DFT results

ZrSi2GeO8 (P-1) / MACE-MPA-0 (machine-learned potential) (remark: without LO-TO splitting) / highest phonon wavenumber at q = 0 (without LO–TO splitting): 835 cm^-1
AgScO2 (I41/amd) / vdW-DF (remark: without LO-TO splitting) / highest phonon wavenumber at q = 0 (without LO–TO splitting): 440 cm^-1
L12 TaIr3 / r2SCAN meta-GGA (remark: without LO-TO splitting) / highest phonon wavenumber at q = 0 (without LO–TO splitting): 179 cm^-1
ordered AlP0.5As0.5 (P3m1), +0.5% [11-20] uniaxial strain / r2SCAN meta-GGA (remark: without LO-TO splitting) / highest phonon wavenumber at q = 0 (without LO–TO splitting): 468 cm^-1
GeTi2O6 (C222) / SevenNet-0 (machine-learned potential) (remark: without LO-TO splitting) / highest phonon wavenumber at q = 0 (without LO–TO splitting): 971 cm^-1
HfSnO4 (Cmmm), +3% (001) biaxial strain, out-of-plane dimension fixed / DFT-LDA (remark: without LO-TO splitting) / highest phonon wavenumber at q = 0 (without LO–TO splitting): 704 cm^-1
HfCo2 (Fd-3m), external pressure of 3 GPa / r2SCAN meta-GGA (remark: without LO-TO splitting) / highest phonon wavenumber at q = 0 (without LO–TO splitting): 335 cm^-1
Hg2Zn2S3Se (P3m1) / PET-OMat-S (machine-learned potential) (remark: without LO-TO splitting) / highest phonon wavenumber at q = 0 (without LO–TO splitting): 307 cm^-1
Sr2TiN2Cl2 (I4/mmm) / SevenNet-0 (machine-learned potential) (remark: without LO-TO splitting) / highest phonon wavenumber at q = 0 (without LO–TO splitting): 432 cm^-1
EuPb3 (Pm-3m) / SevenNet-0 (machine-learned potential) (remark: not the ground state; without LO-TO splitting) / highest phonon wavenumber at q = 0 (without LO–TO splitting): 60 cm^-1
lanthanum copper oxyselenide (P4/nmm) / PET-OMAD-S+D3(BJ) (machine-learned potential) (remark: doubtful: it relaxed to a cell whose proportions differ from the given one's by over 8%; without LO-TO splitting) / highest phonon wavenumber at q = 0 (without LO–TO splitting): 383 cm^-1
ZnGeN2 (R3m) / PW91 (remark: without LO-TO splitting) / highest phonon wavenumber at q = 0 (without LO–TO splitting): 733 cm^-1 [experimental value: ZnGeN2 (Pna21): highest zone-centre phonon = 785.9 cm⁻¹ (single crystal, polarized micro-Raman)]
Hf4Mo2BN (P-3m1) / PET-OMat-S (machine-learned potential) (remark: without LO-TO splitting) / highest phonon wavenumber at q = 0 (without LO–TO splitting): 575 cm^-1
MgZn5Se6 (Pmm2) / PET-OMAD-S (machine-learned potential) (remark: without LO-TO splitting) / highest phonon wavenumber at q = 0 (without LO–TO splitting): 300 cm^-1
ordered Sc0.5In0.5N (P4/mmm) / DFT (PBEsol) (remark: without LO-TO splitting) / highest phonon wavenumber at q = 0 (without LO–TO splitting): 517 cm^-1
Cs2LiLaF6 (Fm-3m) / BLYP (remark: without LO-TO splitting) / highest phonon wavenumber at q = 0 (without LO–TO splitting): 414 cm^-1
ordered Sn0.125Si0.375Ge0.5 (I-42m), under +1.2% shear between [001] and [110] / DFT (PBEsol) (remark: without LO-TO splitting) / highest phonon wavenumber at q = 0 (without LO–TO splitting): 401 cm^-1
rhombohedral germanium(II) telluride / PET-OMat-S (machine-learned potential) (remark: without LO-TO splitting) / highest phonon wavenumber at q = 0 (without LO–TO splitting): 148 cm^-1 [experimental value: highest zone-centre phonon = 140 cm⁻¹ (rhombohedral, A1 mode, Raman)]
LiIrSc2 (Fm-3m) / SevenNet-0 (machine-learned potential) (remark: without LO-TO splitting) / highest phonon wavenumber at q = 0 (without LO–TO splitting): 325 cm^-1
zinc-blende beryllium monosulfide (F-43m), -3% [001] uniaxial strain / DFT (PBE) (remark: without LO-TO splitting) / highest phonon wavenumber at q = 0 (without LO–TO splitting): 567 cm^-1
BaAg2ZrTe4 (Cmm2), +3% [100] uniaxial strain / SevenNet-l3i5 (machine-learned potential) (remark: without LO-TO splitting) / highest phonon wavenumber at q = 0 (without LO–TO splitting): 226 cm^-1
MgYAuPb (F-43m), (001) biaxial strain, ε = -1% / SevenNet-0 (machine-learned potential) (remark: without LO-TO splitting) / highest phonon wavenumber at q = 0 (without LO–TO splitting): 174 cm^-1
InGaN2 (P3m1) / GFN1-xTB (tight binding) (remark: without LO-TO splitting) / highest phonon wavenumber at q = 0 (without LO–TO splitting): 465 cm^-1
lanthanum hexaboride (Pm-3m), external pressure of 2 GPa / r2SCAN meta-GGA (remark: without LO-TO splitting) / highest phonon wavenumber at q = 0 (without LO–TO splitting): 1288 cm^-1 [experimental value: LaB6 (Pm-3m) at ambient pressure: highest zone-centre phonon = 1256 cm⁻¹ (single crystal, A1g mode, highest of the Raman-active modes, Raman scattering)]
CuAu-I ordered In0.5Ga0.5As / vdW-DF-C09 (remark: without LO-TO splitting) / highest phonon wavenumber at q = 0 (without LO–TO splitting): 237 cm^-1
Sn2GeSi3N8 (Pm) / PET-OMAD-S (machine-learned potential) (remark: without LO-TO splitting) / highest phonon wavenumber at q = 0 (without LO–TO splitting): 985 cm^-1
ordered CdSe0.5Te0.5 (R3m), (0001) biaxial strain, ε = -1% / Stillinger-Weber (force field) (remark: without LO-TO splitting) / highest phonon wavenumber at q = 0 (without LO–TO splitting): 245 cm^-1
GeSSe, 2D sheet / DFT-LDA (remark: without LO-TO splitting) / highest phonon wavenumber at q = 0 (without LO–TO splitting): 365 cm^-1
NbCu (P63/mmc) / MACE-MPA-0 (machine-learned potential) (remark: without LO-TO splitting) / highest phonon wavenumber at q = 0 (without LO–TO splitting): 298 cm^-1
SnBi (I-4m2), +3.6% (100) biaxial strain, out-of-plane dimension fixed / DFT (PBE) (remark: without LO-TO splitting) / highest phonon wavenumber at q = 0 (without LO–TO splitting): 65 cm^-1
α-Hg3S2Cl2 / DFT (PBE) (remark: without LO-TO splitting) / highest phonon wavenumber at q = 0 (without LO–TO splitting): 299 cm^-1
ordered CdS0.75Se0.25 (Pm) / r2SCAN meta-GGA (remark: without LO-TO splitting) / highest phonon wavenumber at q = 0 (without LO–TO splitting): 291 cm^-1